DFT results

[PBEsol] TiSe [P6₃/mmc]: V/N = 16.5 Å³/atom [measured: volume = 17.06 Å³/atom (diffraction)]
[r2SCAN+U] WGdO₄Cl [C2/m]: V/N = 17.9 Å³/atom
[r2SCAN+rVV10] HfLa₂Se₅ [Pnma]: modulus of rigidity (G) = 38 GPa, Young's modulus (Y) = 97 GPa
[r2SCAN] Ni₃Hf₂Si [P6₃/mmc], (101̄2) surface, no spin: surface energy γ = 2.27 J/m^2
[r2SCAN] Ba₂PO₃N [Pnma]: formation energy from the elements = -2.61 eV per atom
[a fit to the RPA's screening (on r2SCAN's bands)] SnGa₂CdAs₄ [I4̄2m]: inverse screening length = 1.17 Å⁻¹
[PBEsol] Ir₂Ce [Fd3̄m]: modulus of rigidity (G) = 80 GPa, Young's modulus (Y) = 214 GPa
[r2SCAN] TcMo₄Ti₃Cu₂₄Se₃₂ [I4̄2m]: modulus of rigidity (G) = 20 GPa, Young's modulus (Y) = 51 GPa